First-principles data

formula  symmetry  case  observed  theory  result
Pt$_{2}$TeI$_{2}$  No. 119  -  -  r2SCAN+D4  total magnetic moment per atom 0.00 μ_B/atom
Y$_{3}$Mn$_{2}$Si$_{3}$  No. 63  -  -  r²SCAN  cell volume per atom 19.8 Å^3/atom
KCuMn$_{3}$Se$_{4}$  No. 67  -  -  GGA-PBE  calculated electronic band gap 0.77 eV
CaMg$_{2}$GaN$_{3}$  No. 194  -  -  HSE  calculated electronic band gap 1.14 eV
vacancy-ordered double perovskite Cs$_{2}$HfI$_{6}$  -  -  volume 43.46 Å³/atom (diffraction)  GGA-PBE  cell volume per atom 48.1 Å^3/atom
FeOsAs$_{4}$  No. 18  -  -  HSE  calculated electronic band gap 1.06 eV
VO  R3m  -  VO (Fm-3m): density 5.76 g/cm³ (288 to 298 K)  r2SCAN+U  density 5.46 g/cm3; energy above the convex hull of competing phases 63 meV per atom
SrLaVO$_{4}$  No. 107  -  -  r²SCAN  enthalpy of formation -3.22 eV atom⁻¹
tetragonal SrWO$_{4}$  -  -  -  r²SCAN  r2SCAN electronic dielectric constant 3.34
EuB2O3F2  P-3  -  -  r²SCAN  enthalpy of formation -3.09 eV atom⁻¹
CuAuI$_{4}$  No. 15  -  -  HSE  cell volume per atom 37.5 Å^3/atom
BeB$_{2}$C$_{2}$  No. 9  -  -  derived from r2SCAN and from AFQMC on cohesion (with the RPA's size correction)  volumetric cohesive energy from auxiliary-field quantum Monte Carlo 0.793 eV/Å³
TlIF$_{6}$  No. 146  -  -  r²SCAN  enthalpy of formation -1.73 eV atom⁻¹
TlVO3  Pbcm  -  -  GGA-PBE  total magnetic moment per atom 0.00 μ_B/atom
Cs$_{3}$Sc$_{4}$S$_{8}$  No. 166  -  -  r²SCAN  relative contribution of sulfur p orbitals to the density of states at the Fermi energy 94 %
face-centered cubic Ni  -  without spin polarization  Ni (Fm-3m): cohesive energy 101 kcal/mol (298 K); Ni (cubic, Fm-3m): density 8.9 g/cm³ (293 K)  r²SCAN  density 9.38 g/cm3; cohesive energy (E$_{coh}$) 4.53 eV atom⁻¹; DOS(E$_{F}$) 3.42 per eV per atom
NaScV$_{3}$O$_{5}$  No. 10  -  -  r2SCAN+U  cell volume per atom 10.7 Å^3/atom
BaZnBr4  P-421c  -  -  r2SCAN+rVV10  enthalpy of formation -1.77 eV atom⁻¹
high-cristobalite AlPO$_{4}$  -  -  -  r²SCAN  total magnetic moment per atom 0.00 μ_B/atom
Co$_{3}$Pt  No. 194  double counting: fixed, kelvin: 1200  -  PBEsol+DMFT at 1200 K with a fixed double counting, paramagnetic  calculated paramagnetic-phase band gap from dynamical mean-field theory 0.0 eV; mass enhancement m*/m from DFT+DMFT 2.2; Sommerfeld coefficient γ per formula unit from DMFT 58.7 mJ/(mol K²); largest dynamically screened local magnetic moment along a single axis in the paramagnetic phase (DMFT) 1.2 μB; largest DMFT instantaneous on-site magnetic moment (z component) 1.71 μB
BaPt$_{2}$Ga  No. 194  -  -  r²SCAN  density 10.43 g/cm3; energy above the convex hull of competing phases 59 meV per atom; cohesive energy (E$_{coh}$) 4.90 eV atom⁻¹; DOS(E$_{F}$) 0.39 per eV per atom
perovskite SrFeO$_{3}$  -  -  SrFeO3 (Pm-3m): band gap 0.0 eV (film, ellipsometry)  r2SCANh  calculated electronic band gap 0.00 eV
Sc$_{2}$NiB$_{6}$  No. 65  -  -  GGA-PBE  cell volume per atom 9.2 Å^3/atom
Er2Au2In  P4/mbm  -  -  r²SCAN  density 12.38 g/cm3; energy above the convex hull of competing phases -19 meV per atom; DOS(E$_{F}$) 0.57 per eV per atom
AuCrTe4  P2/m  -  -  r²SCAN  total magnetic moment per atom 0.00 μ_B/atom
Na2Te  Fm-3m  -  density 2.9 g/cm³, cohesive energy 2.52 eV per atom (heats of formation)  r2SCAN+rVV10  density 3.04 g/cm3; energy above the convex hull of competing phases -202 meV per atom; cohesive energy (E$_{coh}$) 2.69 eV atom⁻¹
Sc$_{2}$MnCo$_{2}$Ni  No. 12  -  -  r²SCAN  density 6.26 g/cm3; energy above the convex hull of competing phases 8 meV per atom; cohesive energy (E$_{coh}$) 4.55 eV atom⁻¹; DOS(E$_{F}$) 0.50 per eV per atom
BeHF  No. 2  -  -  r2SCAN+rVV10  calculated electronic band gap 6.57 eV
alpha-LiAlO2  R-3m  -  -  r2SCAN+rVV10  shear modulus of elasticity 119 GPa; E 286 GPa
KI$_{3}$  No. 12  -  -  GGA-PBE  calculated minimum direct band gap 0.95 eV
ScBeSiP  P4/nmm  -  -  r²SCAN  cell volume per atom 14.6 Å^3/atom
CaYAlO$_{4}$  No. 107  -  -  GGA-PBE  density 4.56 g/cm3; energy above the convex hull of competing phases 47 meV per atom; cohesive energy (E$_{coh}$) 6.32 eV atom⁻¹